Q: What does rev-vdW-DF2 give for Sn$_{6}$C (P$\bar{3}$1c)?
A: The formation energy is 0.43 eV per atom.

Q: What does PET-MAD-S 1.6 (machine-learned potential) give for InPbI$_{3}$ (Cmcm)?
A: The shear modulus (Hill average) is 5.14 GPa, the Young's modulus (Hill average) is 14.06 GPa, the Poisson's ratio (Hill average) is 0.367, the longitudinal speed of sound in a polycrystal is 2.088 km/s, the transverse speed of sound in a polycrystal is 0.958 km/s and the elastic Debye temperature is 92.73 K.

Q: What does r2SCAN meta-GGA give for A15 Cr$_{3}$Ir?
A: The volume is 12.2 Å³ per atom.
Measurements on it find a volume of 12.85 Å³/atom (diffraction).

Task: estimate the DFT (PBE) result for Pt$_{3}$NiGeSi$_{3}$ (Pm) (-2% [100] uniaxial strain).
Answer: computed band gap 0.00 eV

Q: What does MACE-MPA-0 (machine-learned potential) give for Fe$_{2}$CoNi$_{9}$ (Cmmm)?
A: The shear modulus (Hill average) is 105.0 GPa, the Young's modulus (Hill average) is 270.7 GPa, the Poisson's ratio (Hill average) is 0.289, the longitudinal speed of sound in a polycrystal is 6.375 km/s, the transverse speed of sound in a polycrystal is 3.471 km/s and the elastic Debye temperature is 516.8 K.

Q: What does MACE-MPA-0 (machine-learned potential) give for MgZn$_{2}$Se$_{3}$ (P3m1) (remark: without LO-TO splitting)?
A: The highest zone-center phonon is 300 cm⁻¹.

Task: estimate the optB88-vdW result for 1T-SnSSe (remark: without LO-TO splitting).
Answer: highest zone-center phonon 289 cm⁻¹

Task: estimate the PBEsol+U result for HfSi3O8 (C2) (on the lattice of GeSi3O8).
Answer: computed smallest direct gap 5.323 eV

Task: estimate the DFT (PBE) result for CsInBrF2 (Imm2) (remark: without LO-TO splitting).
Answer: highest zone-center phonon 392 cm⁻¹

Task: estimate the EAM (force field) result for Pd (7.5 GPa).
Answer: volume 14.2 Å³ per atom
Experiment gives Pd (Fm-3m) at ambient pressure a volume of 14.71 Å³/atom (diffraction).

Task: estimate the DFT (PBE) result for CoAg (R$\bar{3}$m) (12 GPa).
Answer: lattice constant a 2.655 Å, lattice constant c 13.24 Å, density 10.28 g/cm³, mean distance to the nearest neighbour 2.655 Å, shortest distance from Ag to its first shell of neighbours 2.655 Å and longest distance from Ag to its first shell of neighbours 2.687 Å

Q: What does PBE0 give for PbTiO$_{3}$ (Amm2) (biaxially strained by +2% in the (001) plane)?
A: The computed smallest direct gap is 4.358 eV.

Task: estimate the DFT (PBEsol) result for BaSrFeH6 (F-43m) (remark: doubtful).
Answer: static dielectric constant 11.8

Q: What does DFT (PBE) give for WC-type MoN?
A: The elastic constant C13 is 216.9 GPa, the elastic constant C33 is 726.5 GPa and the elastic constant C44 is 117.3 GPa.

Q: What does r²SCAN+D3(BJ) give for Ba$_{2}$PbO$_{4}$ (Pbam) (fixed Sr$_{2}$PbO$_{4}$ cell)?
A: The electron effective mass is 0.48 electron masses.

Task: estimate the r2SCAN meta-GGA result for InGa5SbAs5 (P3m1) (+2% biaxial strain in the (0001) plane) (remark: doubtful: the gap is so narrow that the bands may be crossed or inverted).
Answer: computed smallest direct gap 0.017 eV

Q: What does HSE06@PBE give for In4Ga4SSe7 (P3m1) (-0.75% biaxial strain in the (0001) plane)?
A: The computed smallest direct gap is 1.346 eV.

Q: What does DFT (PBEsol) give for Hg$_{3}$Sn (C2/m) (fixed In$_{3}$Sn cell) (remark: doubtful)?
A: The density of states at the Fermi level is 0.315 states/eV per atom and the mean Fermi velocity is 9.822 10⁵ m/s.

Task: estimate the MACE-MPA-0 (machine-learned potential) result for Mg$_{2}$H$_{2}$GeO$_{5}$ (Imm2) (under +1.5% shear between [010] and [001]).
Answer: energy relative to the unstrained cell 0.110 meV/atom and shear stress 0.184 GPa

Q: What does DFT (PBEsol) give for Mg$_{2}$TiSiO$_{6}$ (R$\bar{3}$) (R$\bar{3}$ atomic arrangement with 100% mixed pairs)?
A: The formation energy is -2.94 eV per atom.

Task: estimate the DFT (PBE) result for Co$_{3}$AlB$_{2}$ (P6$_{4}$22).
Answer: lattice constant a 4.770 Å and lattice constant c 8.704 Å

Task: estimate the PET-OMat-S (machine-learned potential) result for a nanosheet of YLuCl$_{6}$ (biaxially strained in plane by +1.5%).
Answer: lowest optical phonon at the zone centre (negative if imaginary) 54.35 cm⁻¹

Q: What does DFT (PBEsol) give for alpha-GeS (remark: doubtful: it includes the strain energy of another functional's geometry)?
A: The formation energy is -0.32 eV per atom.
Experimentally, it has a formation enthalpy of -69 kJ/mol (orthorhombic).

Task: estimate the PET-OMat-S (machine-learned potential) result for Bh-ordered CoPt (8 GPa).
Answer: volume 13.0 Å³ per atom
Measurements on CoPt (P4/mmm) at ambient pressure find a volume of 13.34 Å³/atom (diffraction).

Task: estimate the DFT (PBE) result for Mn2PdZn (P4/mmm) (+1% biaxial strain in the (001) plane, other dimensions held).
Answer: mean distance to the nearest neighbour 2.684 Å, shortest distance from Mn to its first shell of neighbours 2.680 Å and longest distance from Mn to its first shell of neighbours 3.196 Å

Q: What does PET-MAD-S 1.6 (machine-learned potential) give for ZnCu$_{2}$ (I4/mmm) (biaxially strained by -1% in the (001) plane)?
A: The volume is 12.1 Å³ per atom.

Task: estimate the HSE06 hybrid DFT result for BaSrHfTiO$_{6}$ (F$\bar{4}$3m) (20 GPa).
Answer: computed smallest direct gap 4.282 eV

Q: What does DFT (PBEsol) give for Sc2ZnSnO6 (P-6m2)?
A: The density is 5.132 g/cm³, the mean distance to the nearest neighbour is 2.009 Å, the lattice constant a is 3.482 Å, the lattice constant c is 11.40 Å and the mean distance from the Sn site to its 2 nearest neighbours is 1.960 Å.

Q: What does GW (G0W0 from PBE) give for SnSiC2 (P63mc) (+4.5% shear strain between [1-100] and [0001])?
A: The computed band gap is 1.64 eV.

Task: estimate the DFT (PBE) result for In5NAs4 (R3m) (+2.25% shear strain between [0001] and [1-100]).
Answer: density of states within about 0.2 eV of the Fermi level 0.100 states/eV per atom, energy relative to the unstrained cell 0.900 meV/atom and shear stress 0.477 GPa

Task: estimate the HSE06 hybrid DFT result for cubic SnTiO3 (Pm-3m) (on the lattice of PbTiO3).
Answer: computed smallest direct gap 2.078 eV

Task: estimate the DFT (PBEsol) result for a nanosheet of ZnHgBr$_{4}$.
Answer: ionization energy 6.73 eV